r2SCAN+D3(BJ) predicts that C4H12F4O2Te2Sn2 [P-1] has a calculated direct band gap of 3.514 eV.
DFT-PBEsol predicts that MnSi2 [Fm-3m] has an enthalpy of formation of -0.15 eV/atom.
DFT-PBEsol gives FeCo4Pd2Pt3 [Pmm2] (at 5 GPa) a first-shell Fe bond distance (max.) of 2.682 angstrom and a volumetric strain of -2.013 %.
Experimentally, CaGe2O5 (P-1) at ambient pressure has a volume of 11.35 Å³/atom (diffraction). rigid-ion Morse (force field) predicts that triclinic CaGe$_2$O$_5$ (under 3 GPa pressure) has a volume per atom of 11.4 Å3/atom.
In the lab, C12H8N2O4 (P-1) shows a volume of 9.78 Å³/atom (298 K, diffraction). HSE06+D3 gives C$_{12}$H$_8$N$_2$O$_4$ [P-1] a volume per atom of 9.5 Å3/atom.
MACE-MPA-0 (machine-learned potential) predicts that RuWMoO8 [Cm] (remark: without LO-TO splitting) has an ω$_{max}$(Γ) of 841 cm^-1.
DFT-r2SCAN gives Mn$_2$Au$_{10}$AlIn [I4/mmm] (magnetic ordering: ferromagnetic) a magnetic moment of 0.68 μB per atom.
EAM (force field) predicts that PtNi$_{15}$ [P-6m2] has a VRH shear modulus G of 73.40 GPa, a polycrystalline Young's modulus (Hill) of 192.7 GPa, an elastic tensor component C$_{11}$ of 309.2 GPa, an elastic tensor component C$_{12}$ of 151.1 GPa, an elastic tensor component C$_{13}$ of 92.67 GPa and an elastic tensor component C$_{33}$ of 266.1 GPa.
Experiment gives GaSe (P63mc) a band gap of 2.3 eV (film, 3 layers, 77 K, scanning tunnelling spectroscopy). HSE06+D3(BJ) predicts that delta-GaSe [P63mc] (+1.5% shear strain between [1-100] and [11-20]) has a calculated direct band gap of 1.847 eV.
PET-OMat-S (machine-learned potential) gives Rh$_2$ZnNiBi$_8$ [I4/mmm] a volume per atom of 26.2 Å3/atom.
MACE-MPA-0 (machine-learned potential) gives CoGa$_2$ [P4/mmm] a volume per atom of 14.8 Å3/atom.
DFT-HSE06 predicts that PdCd [Pm-3m] has a DOS near E$_F$ (about ±0.2 eV) of 0.347 states/eV per atom, an elastic tensor component C$_{11}$ of 109.6 GPa, an elastic tensor component C$_{12}$ of 118.1 GPa and an elastic tensor component C$_{44}$ of 67.61 GPa.
DFT-PBEsol predicts that Mn$_2$NiAl$_2$B$_2$ [Cmmm] has a length of lattice vector a of 2.834 angstrom, a cell length b of 17.07 angstrom, a length of lattice vector c of 2.805 angstrom, a ρ of 5.976 g/cm3 and an average nearest-neighbour interatomic distance of 2.107 angstrom.
Experimentally, unstrained CaMoO4 (tetragonal scheelite, I41/a) has a band gap of 3.79 eV (powder, UV-vis diffuse reflectance). DFT-PBEsol predicts that powellite (calcium molybdate) (sheared by +6.75% between the [110] and [001] axes) has a calculated direct band gap of 3.346 eV.
In the lab, CsAuO (I4/mmm) shows a volume of 26.54 Å³/atom (diffraction). DFT-PBEsol predicts that CsAuO [I4/mmm] has a volume per atom of 26.1 Å3/atom.
HSE03 gives Fe$_4$PtPdNi$_2$ [Cmmm] (under 5 GPa pressure) a calculated VBM–CBM gap of 0.00 eV.
MACE-MPA-0 (machine-learned potential) predicts that Nb6GaAl [P-6m2] has an enthalpy of formation of -0.13 eV/atom.
DFT-r2SCAN predicts that Sn3GeTe4 [P2/c] (-1.5% uniaxial strain along [001]) has an onset energy of strong light absorption (abs. coeff. 10/μm) of 0.773 eV, a spectral reflectance at 589 nm of 72.33 %, a RI at 589 nm of 3.235, a 589 nm extinction coefficient of 5.370, a RI at 193 nm of 1.391 and a 193 nm extinction coefficient of 1.690.
DFT-r2SCAN predicts that Ba$_2$Cu$_2$NiO$_2$Se$_2$ [I4/mmm] has a DOS near E$_F$ (about ±0.2 eV) of 0.453 states/eV per atom.
DFT-r2SCAN gives AgAl$_3$ [P6$_3$/mmc] a ρ of 4.383 g/cm3, an average nearest-neighbour interatomic distance of 2.635 angstrom, a length of lattice vector a of 4.513 angstrom, a length of lattice vector c of 8.112 angstrom and a ⟨d⟩ from the Ag site to its 11 NNs of 2.806 angstrom.
DFT-r2SCAN gives TiCoSi [P-62m] (sheared by +2.25% between the [11-20] and [0001] axes) a DOS near E$_F$ (about ±0.2 eV) of 0.656 states/eV per atom, a strain energy per atom of 2.814 meV atom⁻¹ and a shearing stress of 3.136 GPa.
DFT-PBEsol predicts that CuMnZrS$_4$ [Imma] has a DOS near E$_F$ (about ±0.4 eV) of 0.452 states/eV per atom, a spin polarization around the Fermi energy of 6.24 % and a maximum atom-resolved spin moment of 3.117 μB.
DFT (LDA) gives Hf$_5$Fe$_4$Ga [P4/mmm] an elastic tensor component C$_{33}$ of 209.7 GPa, an elastic tensor component C$_{44}$ of 63.77 GPa, a maximum atom-resolved spin moment of 0.316 μB, a ν$_{VRH}$ of 0.360, a longitudinal acoustic velocity (polycrystalline average) of 4.389 km s⁻¹ and a v$_t$ (polycrystal) of 2.052 km s⁻¹.
DFT-HSE06 gives Pb$_6$STe$_5$ [C2/m] a calculated VBM–CBM gap of 1.15 eV.